Calculated properties

PBE run on Hf2TiVO8 (Cm) finished: mass per unit volume = 6.026 g/cm3, mean nearest-neighbour distance = 1.900 Å, unit cell dimension a = 12.71 Å, length of lattice vector b = 3.886 Å, lattice parameter c = 6.801 Å, ∠(a, c) of the conventional cell = 106.8 deg
PBEsol run on HfZrCu (I4mm) (remark: without LO-TO splitting) finished: highest-frequency Γ mode without LO–TO splitting = 192 cm⁻¹
PBEsol run on HfSn (R-3m, no. 166) finished: unit cell dimension a = 3.191 Å, lattice parameter c = 14.69 Å, mass per unit volume = 11.43 g/cm3, mean nearest-neighbour distance = 3.064 Å, closest atom–atom distance = 3.064 Å
PBEsol run on Ga2AlInO6 (R3, no. 146) finished: heat of formation = -2.12 eV/atom
PBE+D3(BJ) run on SnMoS4 (Cm, no. 8), two-dimensional structure, 2-layer-thick film finished: density of states N(E) averaged over approximately EF ± 0.2 eV = 0.337 states/eV per atom
r2SCAN+rVV10 run on PtPdSi (I-4m2), (100) surface, 12.1 Å film finished: density of states N(E) averaged over approximately EF ± 0.2 eV = 0.295 states/eV per atom
PBE run on CePtSi2 (Cmcm, no. 63), (001)-oriented surface, 6.4 Å slab finished: mean nearest-neighbour distance = 2.573 Å, vertical distance between the film's topmost and bottommost nuclei = 4.487 Å, closest atom–atom distance = 2.351 Å
HSE06@PBE run on BN (Fmm2), sheet, 2 layers finished: CBM depth below vacuum = 1.15 eV; vs experiment: BN (cubic, F-43m): electron affinity = -0.3 eV
r2SCAN run on In3PAsSb (Imm2, no. 44), (100)-oriented surface, 8.7 Å slab finished: computed minimum direct band gap = 0.898 eV
PBE run on 2H-Si0.5Ge0.5, (11-20)-oriented surface, H-passivated thin film, t = 9.9 Å finished: computed minimum direct band gap = 1.690 eV
PBE run on SrMg2N2 (P-3m1, no. 164), (11-20)-oriented surface, 3.6 Å slab finished: mean nearest-neighbour distance = 2.112 Å, vertical distance between the film's topmost and bottommost nuclei = 1.727 Å, closest atom–atom distance = 2.012 Å
r2SCAN run on SnO2, (100)-oriented slab, slab thickness of about 12 Å finished: CBM depth below vacuum = 6.48 eV
PBE run on 2H delafossite CuAlO2 finished: volume per atom = 10.3 Å³ per atom; vs experiment: volume = 9.99 Å³/atom (diffraction)
PBE run on Ba2Sr4PbSnO2 (P-4m2, no. 115) (remark: doubtful: it includes the strain energy of another functional's geometry) finished: excess enthalpy over a mechanical mixture of P4/mmm Sr6PbSnO2 and P4/mmm Ba6PbSnO2 = 20.17 meV atom⁻¹
PBE+D2 run on 4H-Ag (P63/mmc) finished: density of states N(E) averaged over approximately EF ± 0.2 eV = 0.272 states/eV per atom, Fermi-surface average of vF = 13.59 10⁵ m/s
PBEsol run on Pb2SiGeSn2 (P3m1, no. 156) finished: density of states N(E) averaged over approximately EF ± 0.4 eV = 0.183 states/eV per atom, excess enthalpy over a mechanical mixture of P3m1 Si3GeSn2 and P3m1 Pb3GeSn2 = 61.77 meV atom⁻¹
rev-vdW-DF2 run on 2H-WS2 (P63/mmc), sheet, 2 layers finished: cleavage energy = 0.38 J m-2
HSEsol run on Hg2ZnTe3 (Imm2, no. 44), (010)-oriented surface, 6.9 Å slab finished: IP = 5.54 eV
PBEsol run on AuCrS2 (R-3m, no. 166), neutral C in an interstitial position (C_{i}), supercell size: 32 atoms, reference: pure elements finished: E_form = 3.42 eV
PET-OMat-S (machine-learned potential) run on FeCo2Ni (I-4m2, no. 119) finished: volume per atom = 11.0 Å³ per atom
PBEsol run on Fe3NiB4 (Pm, no. 6) finished: average distance between Fe and its 7 nearest neighbours = 2.114 Å, average distance between Ni and its 7 nearest neighbours = 2.123 Å
revTPSS run on Fe3Co2Ni (P4/mmm, no. 123), Au incorporated on the Ni sublattice (AuNi), substituted fraction x = 1/4 finished: density of states N(E) averaged over approximately EF ± 0.4 eV = 0.791 states/eV per atom, spin polarization P close to the Fermi level = -56.89 %, max. atomic spin moment ms = 2.798 Bohr magnetons
PW91 run on NaI (Fm-3m), Ag substituting for Na, 1 in 16 finished: computed largest eigenvalue gap in the neighborhood of the Fermi level = 2.948 eV, computed energy separation between the highest filled and lowest empty states = 2.948 eV; vs experiment: undoped NaI (Fm-3m): band gap = 5.9 eV
r2SCAN run on ZrTi2N2O (I4mm, no. 107), (110)-oriented surface, 6.6 Å slab finished: workfunction = 2.19 eV
PBE run on AlNbO4 (Cmmm, no. 65), N incorporated on the O sublattice (NO) (next to 1 Al and 2 Nb), substituted fraction x = 1/16 finished: computed largest eigenvalue gap in the neighborhood of the Fermi level = 0.993 eV, computed energy separation between the highest filled and lowest empty states = 0.133 eV
r2SCAN run on CaCuP (P63/mmc, no. 194), (11-20)-oriented surface, 6.0 Å slab finished: mean nearest-neighbour distance = 2.448 Å, vertical distance between the film's topmost and bottommost nuclei = 4.182 Å, closest atom–atom distance = 2.221 Å
PBEsol run on W6RhPt (P4/mmm), Au substituting for Pt, 1 in 4 finished: density of states N(E) averaged over approximately EF ± 0.4 eV = 0.830 states/eV per atom
PBE0@PBE run on cubic GaP, (110)-oriented surface, 11.5 Å slab finished: CBM depth below vacuum = 3.69 eV; vs experiment: electron affinity = 3.74 eV ((110) face, photoemission ionisation energy less the band gap)
PBE run on Ga2Al2GeO8 (Cm), neutral Al vacancy (6-fold site), 26-atom cell, from the pure elements finished: E_form = 12.21 eV
vdW-DF-C09 run on theta-Al2Cu (I4/mcm), neutral N interstitial, 24-atom cell, Al-rich (remark: doubtful: it includes the strain energy of another functional's geometry) finished: E_form = -1.59 eV
PBEsol run on Ga2Al2As3Sb (R3m), neutral Al-on-Ga antisite (next to 4 As), 32-atom cell, from the pure elements (remark: doubtful: it includes the strain energy of another functional's geometry) finished: E_form = -0.27 eV
PBEsol run on rock-salt AgCl, Zn incorporated on the Ag sublattice (ZnAg), substituted fraction x = 1/16 (remark: doubtful) finished: substitution energy = 0.02 eV